Calculations on tetragonal YScSb (No. 129) with WC (remark: without LO-TO splitting) yield a highest Γ-point phonon frequency of 253 cm-1.
Calculations on cubic HfFe<sub>4</sub>Cu (No. 216) with PET-OMat-S (machine-learned potential) yield a longitudinal sound speed in the polycrystalline material of 4.901 km/s, a polycrystalline transverse sound velocity of 2.846 km/s and a Debye temperature (elastic) of 401.3 K.
With WC, we obtain for TaMnGe (P-62m) a total magnetic moment per atom of 0.22 μ_B/atom.
Calculations on trigonal Au<sub>5</sub>Ag<sub>4</sub>Bi (No. 156) (in the Au<sub>5</sub>In<sub>4</sub>Bi lattice) with r²SCAN yield an average DOS within approximately ±0.2 eV of the Fermi level of 0.381 states/eV per atom.
Calculations on tetragonal MgSc<sub>2</sub>Ru (No. 123) with r²SCAN yield a C<sub>13</sub> of 51.47 GPa, a C<sub>33</sub> of 68.70 GPa, a C<sub>44</sub> of 53.17 GPa, a Voigt-Reuss-Hill Poisson ratio ν<sub>VRH</sub> of 0.265, a longitudinal sound speed in the polycrystalline material of 5.322 km/s and a polycrystalline transverse sound velocity of 3.012 km/s.
With HSE, we obtain for Ba2MnP2O8 (C2/m) (+0.8% biaxial strain in the (001) plane) a total magnetic moment per atom of 0.38 μ_B/atom.
With SG4, we obtain for hexagonal Pd<sub>5</sub>AuSn<sub>3</sub> (No. 193) an average DOS within approximately ±0.4 eV of the Fermi level of 0.349 states/eV per atom.
Calculations on trigonal InAl<sub>5</sub>As<sub>4</sub>P<sub>2</sub> (No. 156) with WC yield a calculated direct gap E<sub>g</sub>,dir of 1.607 eV.
With HSE, we obtain for monoclinic Cs<sub>2</sub>CdAsH (No. 11) a calculated direct gap E<sub>g</sub>,dir of 2.134 eV and a 50th-percentile optical transition energy of 4.295 eV.
Calculations on orthorhombic LaCoPb<sub>2</sub> (No. 63) with PET-OMat-S (machine-learned potential) yield a ΔE<sub>f</sub> of -0.19 eV per atom.
With PET-MAD-S 1.6 (machine-learned potential), we obtain for ZnTiBr6 (R-3) a ΔE<sub>f</sub> of -1.25 eV per atom.
With GGA-PBEsol, we obtain for tetragonal MnPd (No. 123) (uniaxially strained by +0.75% along [001]) a cell volume per atom of 14.0 Å³ per atom. In experiments on unstrained MnPd (P4/mmm), the volume is 14.84 Å³/atom (diffraction).
With LDA, we obtain for tetragonal Fe<sub>2</sub>PdAlC (No. 123) an average DOS within approximately ±0.2 eV of the Fermi level of 0.953 states/eV per atom, a spin polarisation near the Fermi level of -49.83 % and a largest single-site spin moment (m<sub>max</sub>) of 0.918 Bohr magnetons.
With r²SCAN, we obtain for Ni5Sn (Cmmm) a cell volume per atom of 11.8 Å³ per atom.
Calculations on monoclinic Cu<sub>2</sub>B<sub>2</sub>S<sub>3</sub>Se (No. 7) (uniaxially strained by -1.5% along [100]) with r²SCAN yield a 50th-percentile optical transition energy of 5.693 eV, an energy relative to the unstrained structure of 1.804 meV per atom and a uniaxial stress (+ tensile, − compressive) of -2.560 GPa.
With r²SCAN+rVV10, we obtain for tetragonal ZnSn<sub>3</sub>O<sub>4</sub> (No. 99) an effective mass of electrons of 0.44 m₀.